Simulation summary

SCAN+rVV10 gives Ga4SiO4 [I-4] a mean electron mass of 0.20 m_e.
r²SCAN predicts that Mo4ZnSiC2 [P-6m2] has a resistivity from phonons at 300 K (in the basal plane) of 40.59 μΩ cm, a resistivity from phonons at 300 K (along c) of 450.7 μΩ cm, an electron-phonon coupling constant λ of 1.223 and an electrons' mean free path at 300 K of 2.388 nm.
r²SCAN predicts that the La-Ag-In compound LaAg4In2 [I4/mmm] has a phonon-limited resistivity at 300 K of 25.7 μΩ cm.
PBEsol gives Rb2ZnSiTe4 [I-42m] a mean electron mass of 0.34 m_e.
DD-r2SCANH predicts that ordered BeCdZn0.5Hg0.5S3 [Cm] (+1.5% shear strain between [100] and [010]) has a computed band gap of 2.80 eV.
LDA predicts that Ba2AgAs [R-3m] has a mean electron mass of 0.24 m_e.
r²SCAN gives ordered Mg0.5Hg0.5Te [Pmn2_1] (at 3 GPa) (remark: without LO-TO splitting) a top optical phonon of 287 cm-1.
LDA gives CuNi2AuN [P4/mmm] (remark: doubtful: it includes the strain energy of another functional's geometry) an energy of formation of -0.11 eV/atom.
LDA gives the Cd-La-Zn compound Cd2LaZn3 [P6/mmm] (on the lattice of Mg2LaZn3) a density of states within about 0.2 eV of the Fermi level of 0.403 states/eV per atom.
HSE06 predicts that BaSr2ZnSi2O8 [P-3m1] has a computed band gap of 6.25 eV.
PBEsol predicts that ordered AuAlSe0.5S1.5 [Cm] (on the lattice of Au2Ga2SeS3) has a lowest optical phonon at the zone centre (negative if imaginary) of 52.33 cm⁻¹.
HSE06+D3 gives Te2AsPI2 [Pm] a computed band gap of 1.22 eV.
PBEsol predicts that barium lead gallium oxide (BaPb3Ga4O10) [P1] has an elastic Debye temperature of 267.8 K.
PBEsol predicts that strontium rhodium iron boride (SrRhFeB2) [I-4m2] has a bulk modulus of 90 GPa.
r2SCAN+D3(BJ)-ATM predicts that Sr2ScNbO6 [Fm-3m] has a volume of 13.2 Å³/atom.
PET-OMAD-S (machine-learned potential) predicts that calcium magnesium oxide (Ca3MgO) [Pm-3m] has a bulk modulus of 44 GPa.
MACE-MPA-0+D3(BJ) (machine-learned potential) gives ordered InP0.5Sb0.5 [R3m] a shear modulus (Hill average) of 18.34 GPa, a Young's modulus (Hill average) of 49.37 GPa, an elastic constant C11 of 84.42 GPa, an elastic constant C12 of 41.04 GPa, an elastic constant C13 of 35.05 GPa and an elastic constant C33 of 89.48 GPa.
LDA gives ordered Hf0.5Ti1.5N [Amm2] a density of states within about 0.2 eV of the Fermi level of 0.491 states/eV per atom.
PBEsol predicts that the Ca-Y-Ir-Ga compound CaYIr2Ga [Imm2] (+4.5% shear strain between [001] and [100]) (remark: without LO-TO splitting) has a top optical phonon of 237 cm-1.
SCAN+rVV10 gives strontium dialuminate [C2/c] (+2% biaxial strain in the (001) plane) a volume of 13.3 Å³/atom. In experiments on unstrained SrAl4O7 (C2/c), the volume is 13.03 Å³/atom (diffraction).
PBEsol predicts that SrCu2SiAs [I4mm] has an energy of formation of -0.50 eV/atom.
MACE-MPA-0 (machine-learned potential) gives cadmium metastannate [P2_1/m] (-2.25% uniaxial strain along [010]) a volume of 15.5 Å³/atom.
EV93 gives calcium gold nitride (Ca2AuN) [R-3m] (remark: doubtful) a hole mass (harmonic mean over directions) of 2.703 m_e.
DD-r2SCANH gives CsCuO2 [Cmcm] a computed smallest direct gap of 4.592 eV.